Simulation summary

WC gives tetragonal BaCu$_{2}$PAs(100) surface (space group I4mm, No. 107) (4.1 Å slab) (remark: doubtful) a density of states within about 0.2 eV of the Fermi energy of 0.347 states/eV per atom.

r2SCAN predicts that monoclinic TaAsP(010) surface (space group C2/m, No. 12) (6.7 Å slab) has a density of states within about 0.2 eV of the Fermi energy of 0.345 states/eV per atom.

PBEsol gives TiPtSi2 (space group Pmn21) a density of states within about 0.2 eV of the Fermi energy of 0.365 states/eV per atom.

BLYP gives monoclinic CrMnB$_{8}$(100) surface (space group C2/m, No. 12) (10.8 Å slab) a density of states within about 0.2 eV of the Fermi energy of 0.211 states/eV per atom.

optB86b-vdW predicts that orthorhombic Ni$_{2}$GeSi(010) surface (space group Pmc2$_{1}$, No. 26) (16.9 Å slab) has a density of states within about 0.2 eV of the Fermi energy of 0.434 states/eV per atom.

PBEsol predicts that NiH (space group Fm-3m) has a density of states within about 0.2 eV of the Fermi energy of 0.397 states/eV per atom and a mean magnitude of the group velocity on the Fermi surface of 4.246 10⁵ m/s.

PBEsol gives the (100) surface of Ba3Al2Si2 (space group Immm) (6.4 Å film) a density of states within about 0.2 eV of the Fermi energy of 0.634 states/eV per atom.

PBEsol gives the (101) surface of BaCo2As2 (space group I4/mmm) (11.1 Å film) a density of states within about 0.2 eV of the Fermi energy of 0.830 states/eV per atom.

LDA gives monoclinic Co$_{2}$Cu(100) surface (space group C2/m, No. 12) (9.0 Å slab) a density of states within about 0.2 eV of the Fermi energy of 0.992 states/eV per atom, a DOS spin polarization near E$_{F}$ of -60.97 % and a highest spin moment of any atom of 1.606 μ_B.

r2SCAN predicts that beta-FeB has a density of states within about 0.2 eV of the Fermi energy of 0.592 states/eV per atom, a DOS spin polarization near E$_{F}$ of -36.10 % and a highest spin moment of any atom of 1.957 μ_B. Experimentally, it has an ordered moment of 1.1 μB (for Fe, 4 K, magnetisation).

optB88-vdW predicts that rhombohedral CdSnAs$_{2}$ (space group R-3m, No. 166) has a density of states within about 0.2 eV of the Fermi energy of 0.579 states/eV per atom and a mean magnitude of the group velocity on the Fermi surface of 7.275 10⁵ m/s.

LDA predicts that B1 HfC(001) surface (16.1 Å slab) has a density of states within about 0.2 eV of the Fermi energy of 0.133 states/eV per atom.

LDA predicts that tetragonal CaFe$_{2}$PAs(100) surface (space group I4mm, No. 107) (3.8 Å slab) (remark: doubtful) has a density of states within about 0.2 eV of the Fermi energy of 1.311 states/eV per atom.

PBE+D3(BJ) predicts that BaZrTe6 (space group Amm2) has a density of states within about 0.2 eV of the Fermi energy of 0.389 states/eV per atom.

PW91 predicts that orthorhombic FeSb$_{2}$(001) surface (space group Pnnm, No. 58) (6.2 Å slab) (remark: doubtful) has a density of states within about 0.2 eV of the Fermi energy of 0.924 states/eV per atom.

PBEsol predicts that tetragonal TaZrN (space group P4/nmm, No. 129) has a density of states within about 0.2 eV of the Fermi energy of 0.681 states/eV per atom.

LDA gives rhombohedral Ca$_{2}$N(11-20) surface (space group R-3m, No. 166) (5.3 Å slab) a density of states within about 0.2 eV of the Fermi energy of 0.636 states/eV per atom.

AM05 gives CaF2-type CoSi$_{2}$(111) surface (18.4 Å slab) a density of states within about 0.2 eV of the Fermi energy of 0.475 states/eV per atom.

optB86b-vdW predicts that orthorhombic PdNiSi$_{2}$(010) surface (space group Pmn2$_{1}$, No. 31) (21.5 Å slab) has a density of states within about 0.2 eV of the Fermi energy of 0.347 states/eV per atom.

PBEsol gives orthorhombic PdSi(100) surface (13.9 Å slab) a density of states within about 0.2 eV of the Fermi energy of 0.376 states/eV per atom.

PBE predicts that α-Bi(10-11) surface (14.8 Å slab) (remark: doubtful) has a density of states within about 0.2 eV of the Fermi energy of 0.326 states/eV per atom.

WC predicts that orthorhombic PdSn$_{4}$ (space group Ccce, No. 68) has a density of states within about 0.2 eV of the Fermi energy of 0.329 states/eV per atom.

rev-vdW-DF2 predicts that a sheet of monoclinic HfZrS$_{2}$Te$_{2}$ (space group Pm, No. 6) (number of layers: 2) has a density of states within about 0.2 eV of the Fermi energy of 0.203 states/eV per atom.

RPBE gives tetragonal YSc$_{2}$N$_{3}$ (space group I4/mmm, No. 139) a density of states within about 0.2 eV of the Fermi energy of 0.018 states/eV per atom.

PBEsol gives orthorhombic BaCaSi$_{4}$(110) surface (space group C222$_{1}$, No. 20) (19.5 Å slab) a density of states within about 0.2 eV of the Fermi energy of 0.275 states/eV per atom.

BLYP gives fcc In(110) surface (8.5 Å slab) (remark: doubtful) a density of states within about 0.2 eV of the Fermi energy of 0.536 states/eV per atom.

MS2 gives the (110) surface of Ta (space group Im-3m) (21.1 Å film) a density of states within about 0.2 eV of the Fermi energy of 1.329 states/eV per atom.

PBEsol predicts that hexagonal CoCu (space group P6$_{3}$/mmc, No. 194) has a density of states within about 0.2 eV of the Fermi energy of 1.025 states/eV per atom, a DOS spin polarization near E$_{F}$ of -65.37 %, a highest spin moment of any atom of 1.550 μ_B, a Voigt–Reuss–Hill shear modulus of 73.25 GPa, an aggregate Young's modulus Y (VRH) of 194.6 GPa and an elastic constant C$_{11}$ of 320.3 GPa.

optB88-vdW predicts that GeSe2 (space group P-3m1) has a density of states within about 0.2 eV of the Fermi energy of 0.321 states/eV per atom and a mean magnitude of the group velocity on the Fermi surface of 3.027 10⁵ m/s.

PBEsol gives monoclinic Pd$_{2}$Au$_{3}$Ag(100) surface (space group C2/m, No. 12) (11.6 Å slab) (remark: doubtful) a density of states within about 0.2 eV of the Fermi energy of 0.445 states/eV per atom.

PBE predicts that MnP-type PdGe (space group Pnma) has a density of states within about 0.2 eV of the Fermi energy of 0.280 states/eV per atom.

PBE+D3(BJ) predicts that the (010) surface of AuCuSn2 (space group Imm2) (5.2 Å film) has a density of states within about 0.2 eV of the Fermi energy of 0.619 states/eV per atom.